Relaxed structures from a DFT study of interstitial Cr in AlSb (F-43m)

They can include metastable forms and reference structures, such as a clean host or a free molecule. Learned potentials proposed many of the starting structures, and made any amorphous part.

A periodic cell (Al27CrSb27, charge +1, atomic moments summing to 3.8 μB), relaxed in r2SCAN+rVV10 with forces of up to 0.15 eV/Å left:
55
Lattice="9.2372 0 -9.2372 0 9.2372 -9.2372 9.2372 9.2372 0" pbc="T T T"
Sb 10.803 10.79 -16.914
Sb 13.851 13.86 -16.923
Sb 16.923 16.914 -16.924
Al 9.239 6.161 -15.372
Al 12.314 9.23 -15.367
Al 15.389 12.32 -15.39
Sb 10.723 13.826 -13.89
Sb 16.919 13.861 -13.851
Sb 13.904 17.002 -13.909
Sb 10.77 7.702 -13.837
Sb 7.697 10.79 -13.808
Sb 13.849 10.793 -13.849
Al 9.236 3.094 -12.314
Al 6.156 6.164 -12.31
Al 12.304 6.155 -12.306
Al 9.242 9.231 -12.293
Al 15.368 9.23 -12.313
Al 12.31 12.318 -12.306
Cr 12.322 15.46 -12.285
Sb 10.765 4.626 -10.768
Sb 7.679 7.711 -10.765
Sb 13.836 7.7 -10.773
Sb 4.61 10.777 -10.764
Sb 10.764 10.797 -10.764
Sb 16.918 10.785 -10.8
Sb 7.693 13.863 -10.762
Sb 13.9 13.812 -10.712
Sb 10.705 17.006 -10.706
Al 9.164 0.081 -9.157
Al 6.214 3.029 -9.16
Al 12.313 3.095 -9.24
Al 3.066 6.166 -9.217
Al 9.238 6.175 -9.241
Al 15.372 6.162 -9.241
Al 6.152 9.249 -9.222
Al 12.295 9.231 -9.244
Al 9.221 12.321 -9.222
Sb 7.69 4.666 -7.683
Sb 4.61 7.713 -7.691
Sb 10.762 7.711 -7.685
Sb 7.686 10.788 -7.688
Sb 13.811 10.783 -7.694
Sb 10.761 13.862 -7.694
Al 6.216 0.081 -6.209
Al 9.173 3.037 -6.201
Al 12.311 6.166 -6.162
Al 9.221 9.248 -6.154
Al 3.061 3.095 -6.139
Al 6.133 6.174 -6.134
Sb 4.606 4.626 -4.608
Sb 7.69 7.713 -4.612
Sb 10.761 10.777 -4.614
Al 3.068 0.013 -3.071
Al 6.137 3.096 -3.06
Al 9.216 6.17 -3.064

A periodic cell (Al27CrSb27, charge +3, atomic moments summing to 2.8 μB), relaxed in r2SCAN+rVV10 with forces of up to 0.11 eV/Å left:
55
Lattice="9.2372 0 -9.2372 0 9.2372 -9.2372 9.2372 9.2372 0" pbc="T T T"
Al 18.461 18.467 -18.465
Sb 10.755 10.78 -16.958
Sb 13.837 13.854 -16.958
Sb 16.922 16.933 -16.942
Al 9.219 6.197 -15.4
Al 12.281 9.284 -15.405
Al 9.236 12.299 -15.406
Al 15.405 18.462 -15.405
Sb 7.677 10.779 -13.851
Sb 10.804 13.855 -13.854
Sb 10.775 7.709 -13.85
Sb 13.843 10.859 -13.846
Cr 13.847 13.852 -13.85
Sb 16.889 13.857 -13.841
Sb 13.844 16.875 -13.848
Al 9.22 3.065 -12.286
Al 12.315 6.171 -12.326
Al 9.226 9.253 -12.343
Al 15.412 9.285 -12.284
Al 12.287 18.462 -12.287
Al 6.221 6.232 -12.193
Al 12.233 12.289 -12.191
Sb 10.767 4.636 -10.797
Sb 13.843 7.712 -10.797
Sb 4.621 10.778 -10.797
Sb 7.689 13.855 -10.79
Sb 7.74 7.757 -10.701
Sb 10.716 10.739 -10.72
Sb 16.936 10.784 -10.736
Sb 13.853 13.859 -10.736
Sb 10.769 16.936 -10.748
Al 6.171 3.065 -9.186
Al 9.228 6.117 -9.224
Al 3.049 6.192 -9.193
Al 6.101 9.254 -9.216
Al 12.345 9.252 -9.232
Al 9.225 12.366 -9.223
Sb 7.685 4.632 -7.658
Sb 4.608 7.708 -7.656
Sb 10.711 7.753 -7.742
Sb 7.733 10.736 -7.731
Sb 13.832 10.777 -7.66
Sb 10.764 13.857 -7.664
Al 12.238 6.23 -6.26
Al 6.223 12.288 -6.259
Al 3.07 3.096 -6.131
Al 6.141 6.169 -6.128
Al 9.225 9.252 -6.105
Sb 4.609 4.624 -4.609
Sb 7.677 7.705 -4.601
Sb 10.777 10.781 -4.604
Al 6.149 3.096 -3.088
Al 9.239 6.195 -3.05
Al 3.044 3.064 -0.034
Al 6.167 6.193 -0.025

A periodic cell (Al27CrSb27, net moment 4 μB), relaxed in HSE06 with forces of up to 0.13 eV/Å left:
55
Lattice="9.2372 0 -9.2372 0 9.2372 -9.2372 9.2372 9.2372 0" pbc="T T T"
Sb 10.774 10.779 -16.938
Sb 13.862 13.864 -16.926
Sb 16.947 16.945 -16.935
Al 6.169 9.233 -15.399
Al 12.315 9.249 -15.398
Al 9.243 12.311 -15.396
Sb 10.785 7.697 -13.872
Sb 7.7 10.782 -13.856
Sb 13.856 10.808 -13.854
Sb 16.984 13.878 -13.879
Sb 13.845 16.959 -13.863
Sb 10.788 13.862 -13.849
Cr 13.885 13.88 -13.837
Al 6.177 6.154 -12.296
Al 3.074 9.233 -12.305
Al 9.231 9.212 -12.346
Al 15.4 9.246 -12.312
Al 9.244 15.4 -12.297
Al 12.267 12.268 -12.232
Sb 10.788 4.614 -10.786
Sb 7.698 7.7 -10.777
Sb 13.867 7.692 -10.781
Sb 4.618 10.784 -10.778
Sb 16.933 10.792 -10.779
Sb 7.701 13.86 -10.775
Sb 10.775 16.945 -10.764
Sb 10.737 10.732 -10.749
Sb 13.83 13.879 -10.73
Al 9.223 6.128 -9.257
Al 6.126 9.213 -9.246
Al 12.338 9.226 -9.241
Al 18.467 9.243 -9.243
Al 3.079 12.31 -9.232
Al 9.236 12.318 -9.237
Al 15.389 12.312 -9.232
Al 6.179 15.4 -9.231
Al 12.287 15.389 -9.218
Sb 7.693 4.617 -7.69
Sb 4.604 7.697 -7.69
Sb 10.736 7.717 -7.739
Sb 7.724 10.732 -7.739
Sb 13.86 10.77 -7.696
Sb 10.775 13.845 -7.697
Al 6.151 6.159 -6.155
Al 12.265 6.208 -6.211
Al 6.244 12.269 -6.208
Al 12.316 12.307 -6.16
Al 9.255 15.389 -6.187
Al 9.234 9.228 -6.138
Sb 4.617 4.615 -4.62
Sb 7.695 7.693 -4.609
Sb 10.78 10.771 -4.616
Al 6.161 3.082 -3.079
Al 3.084 6.16 -3.087
Al 9.243 12.309 -3.087

A periodic cell (Al27CrSb27, charge -1, net moment 5 μB), relaxed in HSE06:
55
Lattice="9.2372 0 -9.2372 0 9.2372 -9.2372 9.2372 9.2372 0" pbc="T T T"
Sb 10.729 10.803 -16.991
Sb 16.864 16.98 -17.017
Sb 13.792 13.859 -16.911
Al 18.423 15.455 -15.457
Al 12.261 9.272 -15.437
Al 15.319 12.3 -15.381
Sb 10.72 7.723 -13.926
Sb 7.655 10.803 -13.914
Sb 13.791 10.788 -13.87
Sb 10.741 13.896 -13.905
Sb 16.889 13.892 -13.867
Sb 13.828 16.975 -13.884
Al 12.275 6.241 -12.368
Al 9.21 9.273 -12.382
Al 15.335 9.278 -12.351
Al 12.282 12.354 -12.362
Al 9.215 3.126 -12.328
Al 15.362 15.436 -12.331
Sb 13.747 7.817 -10.897
Sb 10.775 10.79 -10.85
Sb 7.731 13.863 -10.854
Sb 10.776 4.671 -10.807
Sb 7.685 7.743 -10.812
Sb 4.606 10.827 -10.802
Sb 16.909 10.803 -10.818
Sb 13.832 13.886 -10.81
Sb 10.762 16.975 -10.817
Cr 15.214 6.199 -9.429
Al 9.227 6.201 -9.266
Al 18.435 9.248 -9.267
Al 6.138 9.27 -9.269
Al 12.293 9.279 -9.308
Al 9.26 12.303 -9.327
Al 15.373 12.34 -9.271
Al 12.312 15.435 -9.28
Al 12.298 3.112 -9.247
Al 7.482 14.027 -7.92
Sb 10.775 13.89 -7.753
Sb 7.671 4.662 -7.738
Sb 4.596 7.742 -7.723
Sb 10.775 7.743 -7.733
Sb 7.684 10.803 -7.723
Sb 13.827 10.804 -7.735
Al 3.081 3.127 -6.191
Al 9.205 3.104 -6.203
Al 6.141 6.2 -6.181
Al 12.289 6.183 -6.178
Al 15.379 9.249 -6.21
Al 9.226 9.254 -6.18
Sb 10.755 10.832 -4.654
Sb 4.601 4.674 -4.63
Sb 7.673 7.743 -4.632
Al 3.061 0.052 -3.109
Al 6.161 3.114 -3.109
Al 9.23 6.183 -3.12

A periodic cell (Al27CrSb27, charge +4, net moment 2 μB), relaxed in HSE06 with forces of up to 0.11 eV/Å left:
55
Lattice="9.2372 0 -9.2372 0 9.2372 -9.2372 9.2372 9.2372 0" pbc="T T T"
Sb 10.813 10.798 -16.905
Sb 13.865 13.842 -16.94
Sb 16.919 16.883 -16.922
Al 9.244 6.166 -15.355
Al 12.299 9.244 -15.352
Al 15.39 12.325 -15.391
Sb 13.863 10.774 -13.861
Sb 10.749 13.823 -13.876
Sb 16.925 13.845 -13.855
Sb 13.887 16.944 -13.913
Sb 10.769 7.692 -13.835
Sb 7.694 10.795 -13.799
Al 9.25 3.102 -12.305
Al 6.228 6.175 -12.302
Al 12.299 6.17 -12.303
Al 9.234 9.237 -12.302
Al 15.367 9.237 -12.309
Al 12.306 12.266 -12.309
Cr 12.333 15.474 -12.288
Sb 10.771 4.624 -10.771
Sb 13.848 7.682 -10.783
Sb 10.76 10.768 -10.768
Sb 16.921 10.784 -10.817
Sb 7.689 13.839 -10.761
Sb 7.688 7.717 -10.746
Sb 4.628 10.786 -10.743
Sb 13.861 13.812 -10.732
Sb 10.703 16.945 -10.718
Al 15.369 6.16 -9.254
Al 12.306 9.232 -9.259
Al 12.302 3.105 -9.243
Al 9.237 6.17 -9.246
Al 6.154 9.267 -9.203
Al 9.23 12.323 -9.226
Al 9.144 0.119 -9.121
Al 6.234 3.027 -9.149
Al 3.076 6.175 -9.126
Sb 7.686 4.671 -7.682
Sb 4.625 7.723 -7.666
Sb 10.754 7.711 -7.712
Sb 7.698 10.786 -7.689
Sb 13.79 10.793 -7.709
Sb 10.746 13.85 -7.677
Al 6.238 0.13 -6.243
Al 9.158 3.041 -6.209
Al 12.3 6.162 -6.243
Al 9.221 9.255 -6.162
Al 3.069 3.105 -6.129
Al 6.124 6.172 -6.122
Sb 4.599 4.623 -4.601
Sb 7.686 7.708 -4.628
Sb 10.748 10.783 -4.63
Al 3.066 0.092 -3.056
Al 6.124 3.106 -3.063
Al 9.152 6.167 -3.074

A periodic cell (Al27CrSb27, charge -2, net moment 4 μB), relaxed in HSE06 with forces of up to 0.13 eV/Å left:
55
Lattice="9.2372 0 -9.2372 0 9.2372 -9.2372 9.2372 9.2372 0" pbc="T T T"
Sb 16.8 16.962 -17.078
Sb 10.726 10.795 -16.995
Sb 13.783 13.885 -16.898
Al 12.237 9.246 -15.429
Al 15.311 12.332 -15.356
Sb 10.649 7.66 -13.998
Sb 7.65 10.796 -13.916
Sb 13.775 10.778 -13.876
Sb 10.735 13.895 -13.904
Sb 13.835 16.972 -13.864
Sb 16.874 13.892 -13.807
Al 12.247 6.257 -12.399
Al 9.218 9.248 -12.409
Al 12.286 12.356 -12.359
Al 9.207 3.126 -12.3
Al 6.132 6.194 -12.291
Al 15.33 9.277 -12.349
Sb 13.742 7.798 -10.901
Sb 10.768 10.783 -10.867
Sb 7.735 13.89 -10.854
Sb 10.782 4.677 -10.802
Sb 7.689 7.767 -10.796
Sb 4.609 10.848 -10.796
Sb 16.919 10.784 -10.809
Sb 13.85 13.875 -10.799
Sb 10.784 16.97 -10.805
Al 3.124 6.193 -9.275
Al 9.234 6.212 -9.262
Al 18.431 9.22 -9.258
Al 6.155 9.306 -9.255
Al 12.295 9.28 -9.314
Al 9.285 12.336 -9.332
Al 15.386 12.325 -9.261
Al 12.296 3.123 -9.227
Al 7.467 14.04 -7.937
Sb 10.841 13.891 -7.773
Sb 7.676 4.668 -7.732
Sb 4.616 7.767 -7.72
Sb 10.769 7.765 -7.722
Sb 13.838 10.787 -7.727
Sb 7.691 10.856 -7.715
Al 9.101 15.338 -6.309
Al 3.112 3.128 -6.202
Al 9.206 3.096 -6.201
Al 6.147 6.212 -6.174
Al 12.271 6.192 -6.163
Al 15.384 9.223 -6.213
Al 9.23 9.294 -6.178
Sb 4.608 4.678 -4.625
Sb 7.686 7.765 -4.637
Sb 10.77 10.859 -4.641
Al 3.07 0.059 -3.099
Al 6.179 3.123 -3.107
Al 9.241 6.193 -3.128
Cr 5.945 6.136 -0.211

A periodic cell (Al27CrSb27, charge -4, net moment 2 μB), relaxed in HSE06 with forces of up to 0.17 eV/Å left:
55
Lattice="9.2372 0 -9.2372 0 9.2372 -9.2372 9.2372 9.2372 0" pbc="T T T"
Sb 13.953 13.726 -16.99
Sb 16.929 16.921 -16.937
Sb 10.781 10.826 -16.846
Al 9.715 12.458 -14.906
Sb 10.781 7.717 -13.863
Sb 7.742 10.838 -13.871
Sb 16.972 13.784 -13.867
Sb 14.062 16.973 -13.94
Sb 13.673 10.98 -13.8
Al 11.513 12.798 -12.918
Al 15.231 9.36 -12.362
Cr 12.012 15.323 -12.377
Al 9.21 9.245 -12.286
Al 6.103 12.19 -12.289
Al 15.405 15.319 -12.298
Al 12.333 18.168 -12.269
Al 9.356 15.156 -12.025
Sb 10.736 10.985 -10.957
Sb 13.755 13.722 -10.913
Sb 10.793 4.538 -10.796
Sb 7.734 7.623 -10.753
Sb 13.834 7.713 -10.819
Sb 4.611 10.588 -10.765
Sb 16.829 10.845 -10.749
Sb 7.605 13.711 -10.667
Sb 10.653 17.003 -10.521
Al 12.336 9.464 -9.517
Al 15.368 6.158 -9.253
Al 3.097 12.196 -9.264
Al 12.358 15.341 -9.269
Al 6.202 3.29 -9.158
Al 9.317 6.113 -9.183
Al 9.129 0.142 -9.119
Al 6.226 9.168 -9.148
Al 9.188 12.159 -9.147
Sb 10.966 7.866 -7.995
Sb 13.886 10.832 -7.772
Sb 10.78 13.793 -7.706
Sb 4.66 7.604 -7.642
Sb 7.889 4.559 -7.508
Sb 7.857 10.511 -7.492
Al 12.603 6.347 -6.456
Al 6.25 0.09 -6.223
Al 3.166 9.253 -6.157
Al 9.26 15.364 -6.163
Al 6.212 12.149 -6.142
Al 12.285 12.205 -6.137
Al 6.257 6.132 -6.048
Al 9.437 8.685 -5.941
Sb 10.314 5.984 -5.299
Sb 4.607 4.542 -4.615
Sb 10.83 10.564 -4.577
Sb 7.603 7.652 -4.294
Al 3.067 6.123 -3.1
Al 9.267 12.184 -3.101

A periodic cell (Al27CrSb27, charge -4, net moment 4 μB), relaxed in HSE06 with forces of up to 0.15 eV/Å left:
55
Lattice="9.2372 0 -9.2372 0 9.2372 -9.2372 9.2372 9.2372 0" pbc="T T T"
Sb 13.938 13.724 -16.981
Sb 16.932 16.927 -16.94
Sb 10.77 10.834 -16.838
Al 9.697 12.481 -14.906
Sb 10.778 7.714 -13.861
Sb 7.756 10.832 -13.874
Sb 16.958 13.788 -13.862
Sb 14.056 16.969 -13.911
Sb 13.648 10.983 -13.796
Al 11.437 12.757 -12.884
Al 15.221 9.369 -12.352
Cr 12.053 15.293 -12.445
Al 9.202 9.236 -12.278
Al 6.135 12.197 -12.274
Al 15.398 15.302 -12.261
Al 12.291 18.178 -12.295
Al 9.382 15.177 -12.056
Sb 10.723 10.958 -10.935
Sb 13.748 13.69 -10.902
Sb 10.789 4.535 -10.793
Sb 13.837 7.71 -10.814
Sb 4.606 10.583 -10.779
Sb 7.73 7.62 -10.743
Sb 16.842 10.835 -10.748
Sb 7.641 13.735 -10.657
Sb 10.701 17.006 -10.54
Al 12.358 9.474 -9.513
Al 3.093 12.192 -9.262
Al 12.377 15.339 -9.27
Al 6.231 3.276 -9.164
Al 9.314 6.109 -9.173
Al 15.363 6.147 -9.239
Al 6.219 9.166 -9.151
Al 9.146 0.144 -9.119
Al 9.185 12.155 -9.133
Sb 10.972 7.877 -8.012
Sb 13.899 10.846 -7.775
Sb 10.781 13.799 -7.703
Sb 4.664 7.596 -7.633
Sb 7.894 4.543 -7.502
Sb 7.842 10.513 -7.489
Al 12.617 6.39 -6.479
Al 6.263 0.112 -6.235
Al 3.155 9.251 -6.16
Al 9.256 15.362 -6.161
Al 6.199 12.148 -6.135
Al 12.292 12.214 -6.139
Al 6.266 6.124 -6.042
Al 9.424 8.67 -5.96
Sb 10.319 6.013 -5.338
Sb 4.614 4.538 -4.599
Sb 10.805 10.575 -4.602
Sb 7.597 7.663 -4.296
Al 3.066 6.121 -3.094
Al 9.261 12.192 -3.104

A periodic cell (Al27CrSb27, charge -3, net moment 3 μB), relaxed in HSE06 with forces of up to 0.17 eV/Å left:
55
Lattice="9.2372 0 -9.2372 0 9.2372 -9.2372 9.2372 9.2372 0" pbc="T T T"
Sb 10.737 10.819 -16.987
Sb 13.808 13.938 -16.955
Sb 16.841 16.972 -17.048
Al 12.231 9.257 -15.421
Al 15.322 12.364 -15.393
Sb 10.648 7.673 -14.005
Sb 7.661 10.794 -13.909
Sb 13.787 10.81 -13.904
Sb 10.739 13.905 -13.895
Sb 13.846 16.965 -13.863
Sb 16.872 13.881 -13.792
Al 12.229 6.242 -12.413
Al 9.24 9.248 -12.407
Al 15.317 9.287 -12.369
Al 12.278 12.347 -12.363
Al 9.208 3.115 -12.292
Al 6.138 6.189 -12.283
Sb 13.715 7.81 -10.933
Sb 10.75 10.806 -10.852
Sb 10.783 4.672 -10.804
Sb 7.699 7.762 -10.796
Sb 4.615 10.831 -10.796
Sb 16.911 10.772 -10.806
Sb 7.696 13.907 -10.845
Sb 13.845 13.869 -10.8
Sb 10.776 16.968 -10.796
Cr 15.218 6.241 -9.453
Al 3.115 6.189 -9.268
Al 9.239 6.198 -9.262
Al 6.156 9.277 -9.25
Al 12.279 9.28 -9.321
Al 15.382 12.317 -9.262
Al 9.257 12.353 -9.316
Al 12.318 3.124 -9.233
Al 18.452 9.237 -9.245
Al 7.422 14.064 -7.973
Sb 10.844 13.878 -7.766
Sb 7.677 4.657 -7.726
Sb 4.611 7.762 -7.712
Sb 10.774 7.753 -7.721
Sb 7.682 10.841 -7.713
Sb 13.842 10.77 -7.731
Al 9.107 15.311 -6.296
Al 3.113 3.111 -6.2
Al 9.221 3.092 -6.185
Al 6.142 6.198 -6.173
Al 12.286 6.181 -6.165
Al 15.395 9.22 -6.201
Al 9.223 9.27 -6.182
Sb 4.605 4.668 -4.624
Sb 7.68 7.751 -4.63
Sb 10.762 10.847 -4.643
Al 3.063 0.045 -3.102
Al 6.173 3.11 -3.103
Al 9.236 6.181 -3.114

A periodic cell (Al27CrSb27, charge +3, net moment 3 μB), relaxed in HSE06:
55
Lattice="9.2372 0 -9.2372 0 9.2372 -9.2372 9.2372 9.2372 0" pbc="T T T"
Sb 10.757 10.78 -16.954
Sb 13.835 13.858 -16.986
Sb 16.923 16.931 -16.946
Al 9.22 6.199 -15.403
Al 12.28 9.284 -15.404
Al 15.407 18.461 -15.406
Sb 7.679 10.773 -13.851
Sb 10.795 13.856 -13.852
Sb 10.772 7.709 -13.85
Sb 13.845 10.853 -13.845
Cr 13.846 13.853 -13.848
Sb 16.897 13.857 -13.841
Sb 13.844 16.875 -13.848
Al 9.223 3.064 -12.284
Al 12.313 6.178 -12.323
Al 9.229 9.256 -12.339
Al 15.41 9.283 -12.285
Al 12.284 18.462 -12.286
Al 6.222 6.229 -12.179
Al 12.234 12.291 -12.177
Sb 10.764 4.634 -10.794
Sb 13.842 7.715 -10.794
Sb 4.617 10.769 -10.794
Sb 7.693 13.853 -10.789
Sb 7.741 7.753 -10.707
Sb 10.72 10.739 -10.721
Sb 16.933 10.782 -10.739
Sb 13.854 13.861 -10.705
Sb 10.768 16.931 -10.746
Al 6.173 3.064 -9.178
Al 9.227 6.127 -9.226
Al 3.047 6.195 -9.181
Al 18.463 9.236 -9.228
Al 6.11 9.255 -9.221
Al 12.341 9.255 -9.231
Al 9.226 12.364 -9.225
Sb 7.689 4.631 -7.659
Sb 4.609 7.715 -7.657
Sb 10.715 7.75 -7.744
Sb 7.732 10.737 -7.731
Sb 13.837 10.769 -7.66
Sb 10.76 13.854 -7.664
Al 12.234 6.227 -6.273
Al 6.221 12.291 -6.274
Al 9.233 3.062 -6.169
Al 3.069 3.094 -6.134
Al 6.142 6.176 -6.13
Al 9.226 9.253 -6.113
Sb 4.608 4.622 -4.608
Sb 7.68 7.708 -4.602
Sb 10.774 10.774 -4.604
Al 6.148 3.095 -3.083
Al 9.234 6.198 -3.05
Al 3.042 3.063 -0.04
Al 6.168 6.195 -0.035

A periodic cell (Al27CrSb27, charge +4, net moment 4 μB), relaxed in HSE06:
55
Lattice="9.2372 0 -9.2372 0 9.2372 -9.2372 9.2372 9.2372 0" pbc="T T T"
Sb 10.763 10.768 -16.958
Sb 13.85 13.842 -16.977
Sb 16.942 16.915 -16.951
Al 9.246 6.192 -15.415
Al 12.296 9.287 -15.413
Al 15.417 18.453 -15.416
Sb 10.793 7.694 -13.863
Sb 7.683 10.752 -13.857
Sb 13.856 10.849 -13.857
Sb 10.781 13.842 -13.862
Cr 13.854 13.846 -13.86
Sb 16.932 13.842 -13.852
Sb 13.854 16.848 -13.859
Al 9.241 9.247 -12.352
Al 15.417 9.287 -12.298
Al 12.295 18.453 -12.297
Al 6.246 6.217 -12.201
Al 12.226 12.288 -12.195
Sb 10.785 4.615 -10.799
Sb 13.862 7.697 -10.801
Sb 4.624 10.749 -10.801
Sb 16.948 10.77 -10.755
Sb 7.699 13.835 -10.79
Sb 10.77 16.916 -10.761
Sb 7.753 7.734 -10.72
Sb 10.731 10.717 -10.732
Sb 13.862 13.845 -10.734
Al 6.18 3.062 -9.201
Al 9.238 6.122 -9.237
Al 3.056 6.19 -9.206
Al 6.122 9.247 -9.233
Al 12.353 9.247 -9.242
Al 9.238 12.352 -9.237
Sb 10.724 7.732 -7.755
Sb 7.69 4.615 -7.675
Sb 4.613 7.697 -7.673
Sb 7.744 10.716 -7.744
Sb 13.851 10.75 -7.674
Sb 10.776 13.836 -7.685
Al 12.229 6.216 -6.274
Al 6.253 12.287 -6.277
Al 3.082 3.092 -6.151
Al 9.227 3.061 -6.178
Al 6.147 6.178 -6.144
Al 9.235 9.245 -6.125
Sb 4.62 4.601 -4.618
Sb 7.682 7.694 -4.612
Sb 10.791 10.753 -4.619
Al 0.011 3.062 -3.061
Al 6.157 3.092 -3.087
Al 3.091 6.178 -3.094
Al 9.229 6.191 -3.059
Al 3.058 3.06 -0.036
Al 6.181 6.19 -0.032
Al 9.236 9.237 -0.001

A periodic cell (Al27CrSb27, charge +3, net moment 5 μB), relaxed in HSE06:
55
Lattice="9.2372 0 -9.2372 0 9.2372 -9.2372 9.2372 9.2372 0" pbc="T T T"
Sb 10.8 10.786 -16.91
Sb 13.853 13.844 -16.931
Sb 16.924 16.904 -16.925
Al 9.24 6.173 -15.371
Al 12.309 9.238 -15.372
Al 15.388 12.329 -15.39
Sb 13.856 10.768 -13.856
Sb 10.739 13.808 -13.874
Sb 16.929 13.842 -13.854
Sb 13.911 16.985 -13.919
Sb 10.772 7.69 -13.84
Sb 7.701 10.786 -13.81
Al 9.239 3.101 -12.307
Al 6.188 6.18 -12.317
Al 12.304 6.167 -12.307
Al 9.239 9.237 -12.302
Al 15.372 9.237 -12.31
Al 12.304 12.279 -12.306
Cr 12.328 15.491 -12.282
Sb 10.768 4.616 -10.77
Sb 7.688 7.703 -10.755
Sb 13.838 7.69 -10.774
Sb 4.618 10.775 -10.757
Sb 10.755 10.767 -10.755
Sb 16.91 10.784 -10.799
Sb 7.681 13.846 -10.758
Sb 13.879 13.794 -10.732
Sb 10.694 16.986 -10.699
Al 6.207 3.049 -9.165
Al 12.307 3.103 -9.239
Al 3.057 6.182 -9.185
Al 9.239 6.174 -9.24
Al 15.37 6.173 -9.242
Al 12.303 9.237 -9.241
Al 6.155 9.26 -9.218
Al 9.223 12.331 -9.224
Al 9.15 0.116 -9.147
Sb 7.691 4.651 -7.683
Sb 4.618 7.703 -7.684
Sb 10.755 7.703 -7.692
Sb 7.689 10.781 -7.687
Sb 13.812 10.782 -7.7
Sb 10.758 13.843 -7.681
Al 6.227 0.115 -6.223
Al 9.177 3.053 -6.197
Al 12.313 6.178 -6.191
Al 9.219 9.258 -6.155
Al 3.069 3.102 -6.136
Al 6.135 6.174 -6.134
Sb 4.604 4.617 -4.606
Sb 7.685 7.702 -4.617
Sb 10.758 10.773 -4.618
Al 3.069 0.059 -3.068
Al 6.135 3.105 -3.067
Al 9.186 6.177 -3.06

A periodic cell (Al27CrSb27, charge +2, net moment 4 μB), relaxed in DD-RSH-CAM:
55
Lattice="9.2372 0 -9.2372 0 9.2372 -9.2372 9.2372 9.2372 0" pbc="T T T"
Al 15.417 15.421 -18.454
Sb 10.772 10.766 -16.926
Sb 13.853 13.858 -16.891
Sb 16.919 16.972 -16.925
Al 9.253 12.31 -15.41
Al 18.437 15.421 -15.415
Sb 16.859 13.857 -13.856
Sb 10.75 7.674 -13.841
Sb 13.845 10.711 -13.847
Sb 7.7 10.824 -13.838
Sb 10.83 13.857 -13.836
Cr 13.847 13.863 -13.845
Sb 13.846 17.025 -13.845
Al 9.224 9.245 -12.35
Al 12.305 6.152 -12.308
Al 18.438 12.312 -12.282
Al 9.255 15.422 -12.276
Al 6.202 6.308 -12.233
Al 12.249 12.184 -12.232
Sb 10.761 4.627 -10.773
Sb 13.84 7.677 -10.76
Sb 4.618 10.822 -10.762
Sb 16.92 10.767 -10.765
Sb 7.696 13.87 -10.768
Sb 13.837 13.857 -10.801
Sb 10.772 16.973 -10.764
Sb 7.744 7.768 -10.706
Sb 10.717 10.721 -10.716
Al 9.226 0.011 -9.226
Al 6.175 3.072 -9.234
Al 12.277 3.073 -9.22
Al 9.226 6.126 -9.226
Al 6.098 9.245 -9.228
Al 12.352 9.243 -9.225
Al 9.226 12.346 -9.227
Al 12.275 15.421 -9.235
Sb 7.692 4.626 -7.681
Sb 4.614 7.677 -7.692
Sb 10.711 7.764 -7.746
Sb 7.735 10.721 -7.738
Sb 13.834 10.821 -7.693
Sb 10.758 13.868 -7.686
Al 6.177 0.07 -6.175
Al 12.253 6.305 -6.218
Al 3.035 9.189 -6.176
Al 6.204 12.184 -6.223
Al 3.067 3.112 -6.144
Al 6.15 6.151 -6.143
Al 9.23 9.243 -6.105
Sb 4.608 4.634 -4.608
Sb 7.702 7.675 -4.611
Sb 10.752 10.824 -4.616
Al 6.15 3.112 -3.071
Al 3.038 0.069 -3.042
Al 6.18 9.191 -3.039

A periodic cell (Al27CrSb27, charge +1, net moment 5 μB), relaxed in DD-RSH-CAM:
55
Lattice="9.2372 0 -9.2372 0 9.2372 -9.2372 9.2372 9.2372 0" pbc="T T T"
Sb 10.766 10.779 -16.927
Sb 13.839 13.867 -16.939
Sb 16.927 16.951 -16.928
Al 9.226 6.176 -15.399
Al 12.291 9.229 -15.398
Sb 10.756 13.866 -13.852
Sb 10.767 7.698 -13.845
Sb 7.683 10.793 -13.844
Sb 13.845 10.765 -13.846
Cr 13.854 13.901 -13.835
Sb 16.934 13.867 -13.84
Sb 13.845 16.964 -13.845
Al 9.229 3.071 -12.291
Al 12.307 6.162 -12.308
Al 9.23 9.248 -12.334
Al 15.399 9.233 -12.291
Al 12.253 12.264 -12.254
Al 6.216 6.239 -12.236
Sb 10.768 4.628 -10.772
Sb 13.844 7.699 -10.769
Sb 4.611 10.794 -10.773
Sb 16.928 10.777 -10.761
Sb 7.686 13.867 -10.77
Sb 13.851 13.867 -10.753
Sb 10.766 16.949 -10.764
Sb 7.732 7.754 -10.72
Sb 10.738 10.755 -10.738
Al 9.23 0.005 -9.226
Al 6.162 3.07 -9.221
Al 12.29 3.071 -9.235
Al 9.227 6.134 -9.226
Al 3.055 6.175 -9.223
Al 15.399 6.177 -9.23
Al 6.117 9.248 -9.223
Al 12.332 9.246 -9.23
Al 9.226 12.344 -9.228
Sb 7.684 4.626 -7.682
Sb 4.609 7.697 -7.683
Sb 10.723 7.748 -7.729
Sb 7.714 10.756 -7.717
Sb 13.842 10.793 -7.684
Sb 10.767 13.864 -7.685
Al 6.16 0.017 -6.162
Al 9.223 3.07 -6.163
Al 12.242 6.233 -6.214
Al 6.197 12.264 -6.203
Al 3.07 3.094 -6.145
Al 6.147 6.161 -6.143
Al 9.222 9.248 -6.121
Sb 4.607 4.63 -4.607
Sb 7.686 7.7 -4.607
Sb 10.767 10.794 -4.611
Al 3.054 0.019 -3.057
Al 6.148 3.095 -3.072
Al 9.228 6.176 -3.055
